Computed values

InAl2P2As in I-4m2 by LDA → volume 22.3 Å³/atom
In10PN in P2/m by PBEsol → volume 23.3 Å³/atom
ReIn in P6/mmm by PBEsol → volume 20.1 Å³/atom
In4Sb3Bi in P-43m by mBEEF → volume 35.9 Å³/atom
MgHfP2 in R-3m by HISS → volume 18.7 Å³/atom
ZrSn2O6 in P-31m by rigid-ion Morse (force field) → volume 12.1 Å³/atom
Nb4CSb2P in P-3m1 by r2SCAN → volume 17.4 Å³/atom
NbNi5 in F-43m, at 6 GPa by r²SCAN+rVV10 → volume 11.3 Å³/atom
ZnGeO3 in Amm2 by PBEsol → volume 14.3 Å³/atom
CrHfWN3 in P3m1 by TM → volume 10.0 Å³/atom
NiAl in P2_13 by r2SCAN → volume 12.0 Å³/atom [measured: NiAl (Pm-3m): volume = 11.96 Å³/atom (diffraction)]
ordered K0.5Rb0.5HI2 in I422 by BEEF-vdW → volume 39.3 Å³/atom
BaSr2S3 in P-3m1 by PBEsol → volume 28.3 Å³/atom
Hf2Zr3Ga in P4/mmm by PBEsol → volume 20.8 Å³/atom
ordered MgSiP0.5Sb0.5As in C2, under biaxial strain of +3% in the (001) plane by LDA → volume 24.8 Å³/atom
InHCl in I4/mmm, 4 GPa by PBEsol (remark: doubtful: two programs disagree under PBEsol) → volume 18.8 Å³/atom
BaCaAuSb in F-43m by PET-OMAD-S (machine-learned potential) → volume 29.5 Å³/atom
ZnV2O6 in Amm2, +1% biaxial strain in the (001) plane by WC → volume 14.9 Å³/atom [measured: unstrained ZnV2O6 (C2): volume = 11.07 Å³/atom (diffraction)]
NaHgSbSe4 in I-4 by HSE06 → volume 33.8 Å³/atom
La2Pd2PBiO2 in P4mm by r²SCAN+D3(BJ)-ATM → volume 19.5 Å³/atom
ordered InP0.5As0.5 in Pmc2_1 by r2SCAN → volume 27.1 Å³/atom
Cd5MgS4Te2 in P3m1 by r2SCAN → volume 28.0 Å³/atom
PbTaO3 in Pm-3m by PET-MAD-S 1.6 (machine-learned potential) → volume 13.4 Å³/atom
Zr2In in P6_3/mmc by PBEsol → volume 21.6 Å³/atom